DFT results

At the HSE06@PBE level, Zn$_2$SnSiO$_6$ (R3, no. 146) shows a calculated bandgap energy of 4.2 eV.

At the rev-vdW-DF2 level, HfZrSe$_3$Te (P3m1, no. 156) shows a calculated bandgap energy of 0.0 eV.

According to TASK, Pb2ZrSnO6 (R3m) (-2.25% uniaxial strain along [0001]) has a calculated bandgap energy of 4.3 eV.

When SnSSe (alloy, P-3m1) is measured, the band gap is 1.59 eV (nanostructure, diffuse reflectance). According to DFT (LDA), SnSSe (R3m) (remark: doubtful: it relaxed to a cell whose proportions differ from the given one's by over 8%) has a calculated bandgap energy of 0.0 eV.

In experiments on CdZn3O4 (alloy, P63mc), the band gap is 2.46 eV (film, near-band-edge luminescence). At the HSE06@PBE level, cadmium zinc oxide (CdZn$_3$O$_4$) (Cm, no. 8) shows a calculated bandgap energy of 1.9 eV.

As measured, BPS4 (alloy, Ibam) has a band gap of 3.3 eV (UV-vis-NIR spectroscopy). According to r2SCAN+D3(BJ), BPS4 (I222) has a calculated bandgap energy of 2.3 eV.

Experimentally, unstrained SiC (phase not stated) has a band gap of 3.0 eV (indirect, at low temperature). At the DFT-r2SCAN level, 19H-SiC (+2% biaxial strain in the (10-10) plane) shows a calculated bandgap energy of 2.1 eV.

Experimentally, unstrained FeSi (cubic, P213) has a band gap of 0.06 eV (approximate, below 100 K; gap closes at higher temperature). At the HSEsol level, ε-FeSi (P2$_1$3, no. 198) (-3% uniaxial strain along [001]) (remark: doubtful: the step to a band edge, which was taken from another method's bands, may not hold here) shows a calculated bandgap energy of 1.3 eV.

At the DFT-PBEsol level, Sr$_2$AuSbS$_4$ (Pmmm, no. 47) (at 1.5 GPa) shows a calculated bandgap energy of 0.0 eV.

According to DFT (LDA), SnSi$_4$C$_5$ (P3m1, no. 156) has a calculated bandgap energy of 0.8 eV.

At the GW (G₀W₀@PBE) level, indium gallium sulfide (InGaS$_2$) (P$\bar{6}$m2, no. 187) shows a calculated bandgap energy of 1.9 eV.

According to GW (G₀W₀@LDA), Al2AsP (P3m1) has a calculated bandgap energy of 2.2 eV.

At the DFT-PBEsol level, intermetallic AgCu$_3$Ni$_2$Sn$_2$ (Pmm2, no. 25) (-0.75% uniaxial strain along [100]) shows a calculated bandgap energy of 0.0 eV.

According to PBEsol+D3(BJ), barium strontium oxide (BaSrO$_2$) (R$\bar{3}$m, no. 166) (-1.5% biaxial strain in the (0001) plane) has a calculated bandgap energy of 2.4 eV.

At the LAK level, Zr4Ru2N (Fd-3m) (at 4 GPa) shows a calculated bandgap energy of 0.0 eV.

According to HSE06+D3(BJ), cadmium mercury sulfide (CdHgS$_2$) (F$\bar{4}$3m, no. 216) has a calculated bandgap energy of 1.2 eV.